Simulation summary

crystal & symmetry & system & theory & remark & result & measured \\
\hline
MnCo3 & P63/mmc & on the lattice of WCo3 & DFT (r2SCAN) & - & magnetization M 2.20 Bohr magnetons per atom & unstrained Co0.75Mn0.25 (alloy, Fm-3m): saturation moment per atom = 0.5 μB (magnetisation) \\
CrB-type NbB & - & under uniaxial strain of +2% in the [100] direction & DFT (LDA) & - & N(E) within ~0.2 eV of E_F 0.246 states/eV per atom; Fermi-surface average of v_F 5.720 10⁵ m/s & - \\
ordered Sn0.25Ge0.5Si0.25O2 & Cmmm, orthorhombic & under uniaxial strain of -0.8% in the [010] direction & DFT (r2SCAN) & - & volume 9.5 Å³/atom & - \\
Y4Pd2ZnGa & R-3m, rhombohedral & - & HSEsol & - & calculated band gap 0.00 eV & - \\
MnPd2Al4 & R-3m, rhombohedral & magnetic ordering: ferromagnetic & DFT (r2SCAN) & - & magnetization M 0.45 Bohr magnetons per atom & - \\
LiMgIr4Sn4 & Pmm2 & -0.75% biaxial strain in the (001) plane & DFT (r2SCAN) & doubtful & E_strained − E_unstrained 1.196 meV atom⁻¹ & - \\
ordered Cd0.75Zn0.25S0.25Se0.75 & P3m1, trigonal & under uniaxial strain of +1.5% in the [1-100] direction & DFT (r2SCAN) & - & volume 26.6 Å³/atom & - \\
Ba2Co3Sb2O2 & I4/mmm, tetragonal & - & DFT-PBEsol & - & enthalpy of formation -1.05 eV/atom & - \\